Simulation summary

Within r2SCAN meta-GGA, silicon carbide [#44] is found to have an average volume per atom of 10.9 Å^3/atom. Measurements on SiC (R3m) find a volume of 10.35 Å³/atom (diffraction). Within mBEEF, delta′-niobium mononitride [#194] is found to have an average volume per atom of 10.5 Å^3/atom. Experimentally, NbN (P63/mmc) has a volume of 10.55 Å³/atom (diffraction). Within TPSS, Cu3Sn [#221] is found to have an average volume per atom of 14.0 Å^3/atom. In experiments on Cu3Sn (Cmcm), the volume is 14.28 Å³/atom (293 K, diffraction). Within r2SCAN meta-GGA, Ba2CuNiO4 [#12] (biaxial ε∥ = -2%, (001) plane) is found to have an average volume per atom of 15.5 Å^3/atom. Within DFT-LDA, Cs2SnH6 [#164] is found to have an average volume per atom of 16.1 Å^3/atom. Within DFT-LDA, calcium diphosphate [#12] is found to have an average volume per atom of 12.6 Å^3/atom. Experiment gives Ca2P2O7 (P41) a volume of 12.27 Å³/atom (diffraction). ordered Mg0.75Cd0.25At2 [#121] was studied in r2SCAN+D3(BJ), where its average volume per atom equals 43.6 Å^3/atom. ScMgLa2 [#25] was studied in HSE06 hybrid DFT, where its average volume per atom equals 30.8 Å^3/atom. Mo2ZrCN2 [#139] was studied in PET-OMat-S (machine-learned potential), where its average volume per atom equals 11.0 Å^3/atom. Ag3VS3Se [#160] was studied in DFT (PBEsol), where its average volume per atom equals 25.7 Å^3/atom. Within r2SCAN meta-GGA, Hf2Ta2C3N [#47] is found to have an average volume per atom of 11.6 Å^3/atom. nickel dioxide [#186] (biaxial ε∥ = -1.5%, (0001) plane) was studied in rVV10 (remark: doubtful: it relaxed to a cell whose proportions differ from the given one's by over 8%), where its average volume per atom equals 9.9 Å^3/atom. Si [Ia-3] was studied in vdW-DF2, where its average volume per atom equals 19.8 Å^3/atom. Measurements on it find a volume of 18.26 Å³/atom (diffraction). Within r2SCAN+rVV10, AlBN2 [Pm] (at 10 GPa) is found to have an average volume per atom of 7.8 Å^3/atom. Pt5In [#189] was studied in revTPSS, where its average volume per atom equals 15.7 Å^3/atom. Within DFT (PBEsol), Mg4CuSi [#97] is found to have an average volume per atom of 18.3 Å^3/atom.